Calculated properties

Crystal; Symmetry; System; Method; Result; experiment
InScCdO4; R3m; +3% uniaxial deformation along [0001]; DFT (PBE); "lattice constant a 3.463 Å; c-axis lattice parameter 29.04 Å; crystal density 5.552 g/cm³; ⟨dNN⟩ 2.149 Å; shortest Cd–neighbor distance in the first coordination shell 2.220 Å; maximum first-shell bond length around cadmium 2.229 Å"; -
CuPTe2; R3m; external pressure of 4 GPa; DFT (PBE); "lattice constant a 3.617 Å; c-axis lattice parameter 22.17 Å; crystal density 6.934 g/cm³; ⟨dNN⟩ 2.583 Å; mean P-site bond distance (CN = 7) 2.654 Å"; -
C (carbon); -; 2D form; DFT (r2SCAN); "lattice constant a 2.458 Å; ⟨dNN⟩ 1.419 Å; thickness excluding van der Waals radii 0.000 Å; shortest C–neighbor distance in the first coordination shell 1.419 Å; maximum first-shell bond length around carbon 1.419 Å"; -
ZnPbMgS3; Imm2; external pressure of 2 GPa; DFT (PBE); "lattice constant a 3.752 Å; unit-cell parameter b 5.627 Å; c-axis lattice parameter 11.47 Å; crystal density 5.389 g/cm³; ⟨dNN⟩ 2.567 Å; shortest Mg–neighbor distance in the first coordination shell 2.538 Å"; -
forsterite (dimagnesium silicate); Pnma; +0.8% uniaxial deformation along [100]; DFT (r2SCAN); "lattice constant a 10.24 Å; unit-cell parameter b 5.950 Å; c-axis lattice parameter 4.742 Å; crystal density 3.234 g/cm³; ⟨dNN⟩ 1.756 Å; shortest Si–neighbor distance in the first coordination shell 1.617 Å"; "Mg2SiO4 (Pnma): a = 10.187, b = 5.977, c = 4.75 Å (298 K, diffraction, on the paper's own axes); unstrained Mg2SiO4 (forsterite, Pnma): density 3.21 g/cm³ (given as specific gravity)"
BaTiO3; Amm2; -0.75% uniaxial strain along [001]; DFT (PBEsol); "lattice constant a 3.972 Å; unit-cell parameter b 5.680 Å; c-axis lattice parameter 5.664 Å; crystal density 6.061 g/cm³; ⟨dNN⟩ 2.073 Å; shortest O–neighbor distance in the first coordination shell 1.872 Å"; "BaTiO3 (Amm2): a = 3.99, b = 5.669, c = 5.682 Å (diffraction, on the paper's own axes); unstrained BaTiO3 (P4mm): density 6.02 g/cm³ (300 K)"
WTi2Si2Ge4; C2; -; DFT (r2SCAN); "lattice constant a 4.826 Å; unit-cell parameter b 8.373 Å; c-axis lattice parameter 6.624 Å; crystal density 7.770 g/cm³; ⟨dNN⟩ 2.592 Å; lattice angle β of the conventional cell 90.17 °"; -
NiPtGeSi; P21; (100) in-plane biaxial strain of +3%; DFT (PBEsol); "lattice constant a 4.759 Å; unit-cell parameter b 4.681 Å; c-axis lattice parameter 5.170 Å; crystal density 10.41 g/cm³; ⟨dNN⟩ 2.409 Å; shortest Ge–neighbor distance in the first coordination shell 2.415 Å"; -
InBSb2; R3m; at 1 GPa; DFT (r2SCAN); "lattice constant a 4.113 Å; c-axis lattice parameter 21.14 Å; crystal density 5.937 g/cm³; ⟨dNN⟩ 2.431 Å; shortest In–neighbor distance in the first coordination shell 2.711 Å; maximum first-shell bond length around indium 2.794 Å"; -
HgPbSSe; R3m; external pressure of 4 GPa; DFT (PBEsol); "lattice constant a 4.049 Å; c-axis lattice parameter 19.34 Å; crystal density 9.410 g/cm³; ⟨dNN⟩ 2.786 Å; shortest Se–neighbor distance in the first coordination shell 2.812 Å; maximum first-shell bond length around selenium 2.952 Å"; -
ordered Mg0.125Cd0.375Zn0.5O; P3m1; -; DFT (PBEsol); "lattice constant a 6.719 Å; c-axis lattice parameter 5.485 Å; crystal density 5.816 g/cm³; ⟨dNN⟩ 2.003 Å; shortest Zn–neighbor distance in the first coordination shell 1.954 Å; maximum first-shell bond length around zinc 2.040 Å"; -
ordered Ta0.5Nb0.5Te4; P422; -; DFT (PBE); "lattice constant a 6.610 Å; c-axis lattice parameter 6.914 Å; crystal density 7.118 g/cm³; ⟨dNN⟩ 2.895 Å"; -